Computed values

Calculations on an atomically thin sheet of CdI2-type PtSe2 (1-layer) with PBE+D3(BJ) yield an ionization potential of 5.64 eV.

With PET-OMat-S (machine-learned potential), we obtain for Cu a bulk modulus of 145 GPa. When it is measured, the bulk modulus is 137.8 GPa.

With PBE+D4, we obtain for a sheet of Ga2SeS an electron affinity of 3.99 eV.

Calculations on a neutral S interstitial in Cd2SSe [Cm] (36-atom cell) with HSE06@PBE yield a calculated widest gap near the Fermi level of 1.573 eV and a calculated gap between filled and empty levels of 1.573 eV.

Calculations on a sheet of 6R-TaS2 [R3m] (3 layers) with DFT (PBE) yield a work function of 5.89 eV. As measured, TaS2 (P63/mmc) has a work function of 5.6 eV.

Calculations on ThCr2B6 [Immm] with PET-MAD-S 1.6 (machine-learned potential) yield a bulk modulus of 209 GPa.

Calculations on MgZnSnO4 [Pmc21] with MACE-MPA-0 (machine-learned potential) yield a shear modulus (Hill average) of 47.27 GPa, a Young's modulus (Hill average) of 127.0 GPa, a highest zone-centre vibration of the computed cell of 664.7 cm⁻¹, a Poisson's ratio (Hill average) of 0.344, a longitudinal speed of sound in a polycrystal of 6.046 km/s and a transverse speed of sound in a polycrystal of 2.952 km/s.

With SevenNet-0 (machine-learned potential), we obtain for a (100)-oriented surface of ordered Ta0.5Nb0.5N [Imm2] (5.8 Å thin film) a surface energy of 2.31 J/m².

Calculations on a (110)-oriented surface of TeSe [P4/mmm] (11.5 Å thin film) with optB88-vdW (remark: doubtful) yield a density of states within about 0.2 eV of the Fermi level of 0.648 states/eV per atom.

Calculations on K4Na2Al2As3P [Cm] with PET-OMat-S (machine-learned potential) yield a volume of 27.5 Å³ per atom.

Calculations on a bromine-for-selenium substitution in Te2Se [C2] (on 1 of 8 sublattice sites) with PET-OMAD-S+D3(BJ) (machine-learned potential) (remark: doubtful) yield a substitution energy of -0.59 eV.

Calculations on TlGaTe2 [I4/mcm] with GLLB-SC yield a calculated band gap of 1.21 eV. Experimentally, TlGaTe2 (I4/mcm) has a band gap of 1.2 eV (indirect).

Calculations on La3Y3TaNbO14 [P1] with hybrid DFT (HSE06) yield a calculated band gap of 4.68 eV.

With DFT (r2SCAN), we obtain for a (100)-oriented surface of Cu3Sn [Pmmn] (4.3 Å thin film) a work function of 4.58 eV.

With PW91, we obtain for a (001)-oriented surface of ZnS2 [Pa-3] (9.0 Å thin film) an electron affinity of 3.75 eV.

With HSE06@PBE, we obtain for ordered In0.5Ga0.5S [R3m] a calculated smallest direct gap of 1.641 eV.

Calculations on a (111)-oriented surface of antifluorite Mg2Sn [Fm-3m] (15.7 Å thin film) with DFT (LDA) (remark: doubtful: it includes the strain energy of another functional's geometry) yield a surface energy of 0.53 J/m².

With DFT (PBE), we obtain for a (100)-oriented surface of TaNbAsP [Imm2] (11.8 Å thin film) (remark: doubtful: it includes the strain energy of another functional's geometry) a surface energy of 2.36 J/m².

Calculations on As2Se3 [C2/m] with hybrid DFT (HSE06) yield a calculated smallest direct gap of 1.106 eV. In experiments on As2Se3 (phase not stated), the smallest direct gap is 2.2 eV (single crystal, optical absorption and photoconduction).

Calculations on a phosphorus-for-oxygen substitution in MgO (on 1 of 16 sublattice sites) with SevenNet-l3i5 (machine-learned potential) yield a substitution energy of 7.32 eV.

Calculations on BaSr2CdFe2O6 [Cm] with DFT (PBE) yield a density of states within about 0.4 eV of the Fermi level of 0.322 states/eV per atom, a spin polarisation near the Fermi level of -45.73 % and a largest spin moment on one atom of 2.910 μB.

Calculations on GeSb2Se2Te2 [R3m] with rev-vdW-DF2 yield a volume of 28.5 Å³ per atom.

Calculations on In3Al2P4As [R3m] with DFT (LDA) yield a lowest optical phonon at the zone centre (negative if imaginary) of 38.42 cm⁻¹.

With DFT (PBE), we obtain for Ca4Si6BC [R3] a density of 2.654 g/cm³, a mean distance to the nearest neighbour of 2.324 Å, a lattice constant a of 8.447 Å, a lattice constant c of 10.68 Å, a mean distance from C to its 3 nearest neighbours of 1.950 Å and a mean distance from B to its 3 nearest neighbours of 2.076 Å.

With DFT (PBEsol), we obtain for InGaS3 [R3c] (remark: without LO-TO splitting) a highest zone-center phonon frequency of 351 cm⁻¹.

With DFT (LDA), we obtain for Li2Ge2O5 [Ccc2] a calculated band gap of 3.44 eV.

With DFT (LDA), we obtain for a neutral Zn-on-Mg antisite in MgZnO2 [Pmn21] (32-atom cell, from the pure elements) (remark: doubtful: it includes the strain energy of another functional's geometry) a formation energy of 2.55 eV.

With DFT (PBEsol), we obtain for a (11-20)-oriented surface of NiFe [P-6m2] (7.4 Å thin film) a mean distance to the nearest neighbour of 2.412 Å, a distance between the film's outermost nuclei of 6.100 Å and a shortest distance between two atoms of 2.405 Å.

With DFT (r2SCAN), we obtain for Sc2Cd2InGaC4 [I-42m] a volume of 16.3 Å³ per atom.

With DFT (PBEsol), we obtain for TiWC [P3m1] a volume of 12.3 Å³ per atom.

Calculations on a (110)-oriented surface of B2 IrGa (8.7 Å thin film) with LDA (VWN) (remark: doubtful: it includes the strain energy of another functional's geometry) yield a surface energy of 1.66 J/m².

Calculations on CuNiZn2S8 [P-1] with PET-OMat-S (machine-learned potential) yield a shear modulus (Hill average) of 33.93 GPa, a Young's modulus (Hill average) of 88.24 GPa, a highest zone-centre vibration of the computed cell of 484.1 cm⁻¹, an energy of mixing from NiZnS4 and CuZnS4 in the P21/c structure of -5.922 meV/atom, a Poisson's ratio (Hill average) of 0.300 and a longitudinal speed of sound in a polycrystal of 5.326 km/s.